Benchmark for Ho2O2Se (P-3m1)

Lattice constant a: calculated: PBEsol 3.782 Å | measured: 3.807 Å (diffraction); 3.814 Å (single crystal, 100 K, single-crystal X-ray diffraction)
Volume: calculated: r²SCAN 16.89 Å³/atom; r2SCAN+rVV10 16.72 Å³/atom; HSE06+D3 16.35 Å³/atom; PBE 17.22 Å³/atom; HSE06 16.89 Å³/atom; PBEsol 16.76 Å³/atom; PET-OMat-S (machine-learned potential) 17.24 Å³/atom; optB86b-vdW 16.9 Å³/atom | measured: 16.98 Å³/atom (diffraction)
Lattice constant c: calculated: PBEsol 6.766 Å | measured: 6.762 Å (single crystal, 100 K, single-crystal X-ray diffraction); 6.766 Å (hexagonal La2O3 type)